Q: What does r²SCAN+DMFT at 600 K with a fixed double counting, paramagnetic give for B2 CoGa?
A: The DMFT bandgap Eg in the PM phase is 0.0 eV.

Task: estimate the PBEsol+DMFT at 600 K with a fixed double counting, paramagnetic result for GdFeO3-type bismuth manganite (double counting: fixed, bands: pbesol, kelvin: 600).
Answer: DMFT bandgap Eg in the PM phase 0.0 eV, largest long-lived local moment along one axis in paramagnetic DMFT 3.83 Bohr magnetons and maximum DMFT instantaneous local moment √⟨m_z²⟩ 3.984 Bohr magnetons
In the lab, BiMnO3 (monoclinic distorted perovskite, C2/c) shows a band gap of 0.9 eV (powder, soft X-ray emission and absorption).